Calculated properties

Q: What does DFT-LDA give for Sr4OSe3 (Pmmm) (remark: doubtful: it includes the strain energy of another functional's geometry)?
A: The heat of formation is -2.18 eV atom⁻¹.

Task: estimate the GGA-PBEsol result for In2Ni2Te (P-6m2).
Answer: heat of formation 0.02 eV atom⁻¹

Task: estimate the GGA-PBEsol result for As2B5N3 (#38).
Answer: K0 139 GPa

Task: estimate the r²SCAN result for ZnIn4N4S (R3m) (+2% biaxial strain in the (0001) plane).
Answer: lowest Γ-point phonon frequency excluding acoustic modes (imaginary reported as negative) 44.94 1/cm

Task: estimate the HSE12 result for Sc2Se2Te (Immm) (+1.5% biaxial strain in the (100) plane).
Answer: calculated bandgap energy 1.72 eV

Task: estimate the PET-OMAD-S (machine-learned potential) result for Cu2HgPbTe4 (I-42m).
Answer: Voigt–Reuss–Hill shear modulus 13.35 GPa, Young's modulus E in the Hill approximation 36.57 GPa, single-crystal elastic constant C11 57.92 GPa, single-crystal elastic constant C12 41.12 GPa, single-crystal elastic constant C13 41.11 GPa and single-crystal elastic constant C33 58.67 GPa

Task: estimate the r²SCAN result for CuRuTi2 (#123).
Answer: electronic DOS in a window of about ±0.2 eV centered on the Fermi energy 0.912 states/eV per atom, mean carrier speed at the Fermi energy 3.016 10⁵ m/s, unscreened plasma energy averaged over polarisation directions 4.382 eV, ab-plane unscreened plasma frequency 4.175 eV, ωp ∥ c 4.769 eV and direction-averaged ρλ 9.312 10⁻¹⁶ Ω m²

Task: estimate the N12 result for Al2HfPd (#123) (remark: without LO-TO splitting).
Answer: highest Γ-point phonon frequency 369 1/cm

Task: estimate the DFT-LDA result for Sr3Ga2SnSi (Imm2) (+2.25% shear strain between [001] and [100]).
Answer: electronic DOS in a window of about ±0.2 eV centered on the Fermi energy 0.316 states/eV per atom

Task: estimate the PET-OMat-S (machine-learned potential) result for Mg2SiO4 (P-3m1).
Answer: cell volume per atom 10.8 Å^3/atom
Experiment gives Mg2SiO4 (Pnma) a volume of 10.37 Å³/atom (298 K, diffraction).

Task: estimate the rigid-ion Morse (force field) result for Mg2ZnO3 (P4/nmm).
Answer: cell volume per atom 9.4 Å^3/atom

Task: estimate the r²SCAN result for PbSr2Te4Zn (#10) (remark: doubtful).
Answer: mean electronic dielectric constant ε∞ 9.021 and directionally averaged long-wavelength refractive index 3.003

Q: What does r²SCAN give for Ag2S3Sc2Se (#5) (under biaxial strain of -2% in the (001) plane) (remark: without LO-TO splitting)?
A: The highest Γ-point phonon frequency is 355 1/cm.

Q: What does GGA-PBEsol give for AuC4N4Na3 (#161)?
A: The static dielectric constant ε0 is 6.7.

Task: estimate the MACE-MPA-0 (machine-learned potential) result for Ti8PbGe3 (Imm2).
Answer: heat of formation -0.41 eV atom⁻¹

Task: estimate the r2SCAN+rVV10 result for Cd3HgTe4 (#25).
Answer: calculated smallest direct gap 0.715 eV
As measured, Cd0.75Hg0.25Te (alloy, F-43m) has an optical gap of 1.15 eV (film, electrodeposited as x = 0.72, annealed at 300 C with Hg loss, optical absorption).